Within revTPSS, nickelphosphide (Ni3P) is found to have a Ni spin moment of 0.00 Bohr magnetons.
Within revPBE, Ni2P [P-62m] is found to have a Ni spin moment of 0.00 Bohr magnetons.
Within BLYP, Ni2ZrAl [#225] is found to have a Ni spin moment of 0.00 Bohr magnetons.
In experiments on NiPS3 (C2/m), the ordered moment is 1.05 μB (monoclinic layered honeycomb, for Ni, quoted from earlier experiment). Within HSE06, NiPS3 [#12] is found to have a Ni spin moment of 1.56 Bohr magnetons.
Within r2SCAN, Yb2Ni12P7 [P-6] is found to have a Ni spin moment of 0.00 Bohr magnetons.
Within HSEsol, Nd3Ni13B2 [P6/mmm] (remark: 4f moments left out) is found to have a Ni spin moment of 0.76 Bohr magnetons.
In the lab, NiS (P63/mmc) shows an ordered moment of 1.5 μB (for Ni, just below the first-order magnetic transition). alpha-NiS [#194] was studied in PBEsol, where its Ni spin moment equals 0.00 Bohr magnetons.
When NiCl2 (R-3m) is measured, the ordered moment is 2.11 μB (for Ni). CdCl2-type NiCl2 was studied in optB86b-vdW, where its Ni spin moment equals 1.45 Bohr magnetons.